Task: estimate the r2SCAN meta-GGA result for Ba2PdGa5 intermetallic in Cmcm.
Answer: average partial charge on barium by Bader partitioning 1.20 e, average partial charge on palladium by Bader partitioning -0.91 e and average partial charge on gallium by Bader partitioning -0.30 e

Q: What does r2SCAN meta-GGA give for Na2PbNpO6 (sodium lead neptunium oxide) in P2_1/c?
A: The absolute value of the spin moment μS at the Np site (SOC included) is 0.94 μB.

Task: estimate the r2SCAN meta-GGA result for CaMg11Al intermetallic in C2/m.
Answer: partial DOS of Ca 3d states at EF per eV and Ca atom 0.70 and partial DOS of Al 3p states at EF per eV and Al atom 0.42

Q: What does r2SCAN+rVV10 give for K4HfSe4 in P42/nmc?
A: The occupation n_3p per K atom is 6.0, the mean energy of the filled potassium 3p states measured from the valence band edge is -13.16 eV, the occupation n_5d per Hf atom is 2.8, the occupation n_4p per Se atom is 5.0 and the mean energy of the filled selenium 4p states measured from the valence band edge is -1.09 eV.

Q: What does r2SCAN meta-GGA give for CuScW2O8 in C2/c?
A: The energy offset between the first and second valence bands is 0.00 eV.

Q: What does r2SCAN meta-GGA give for Ti5TaN6 in C2/m?
A: The Fermi-level density of states is 0.43 per eV per atom.

Task: estimate the r2SCAN meta-GGA result for La6C2NSe3 in C2/m.
Answer: plasma frequency 2.68 eV, rms Fermi velocity ⟨v_F²⟩^(1/2) 5.42 ×10⁵ m/s, ρ0λ product 37.7 ×10⁻¹⁶ Ω m², lowest plasma frequency ωp 2.46 eV, ωp,max 2.84 eV and resistivity–mean free path product along the best axis 34.0 ×10⁻¹⁶ Ω m²

Measurements on RbAuCl4 (C2/c) find a formation enthalpy of -614 kJ/mol (isoperibol solution calorimetry).
Q: What does r2SCAN+rVV10 give for RbAuCl4 in C2/c?
A: The formation energy is -1.18 eV per atom.

Task: estimate the r2SCAN meta-GGA result for Ti2Pd2InBi intermetallic in I-42d.
Answer: formation energy -0.46 eV per atom

Q: What does r2SCAN+U give for RbPbNpCl6 (rubidium lead neptunium chloride) in P-31c?
A: The average atomic basin volume of rubidium from Bader analysis is 30.2 Å3, the average atomic basin volume of lead from Bader analysis is 24.7 Å3, the average atomic basin volume of neptunium from Bader analysis is 21.3 Å3 and the average atomic basin volume of chlorine from Bader analysis is 37.2 Å3.

Task: estimate the r2SCAN+rVV10 result for Sr6As3O2 in I4/mmm.
Answer: average atomic basin volume of strontium from Bader analysis 19.7 Å3, average atomic basin volume of arsenic from Bader analysis 46.8 Å3 and average atomic basin volume of oxygen from Bader analysis 17.7 Å3

Q: What does r2SCAN+rVV10 give for DyGdCCl2 in P3m1 (remark: 4f levels left out)?
A: The E above hull is 9 meV atom⁻¹, the mass per unit volume is 6.08 g/cc and the net magnetic moment excluding Dy 4f moments is 7 μB per formula unit.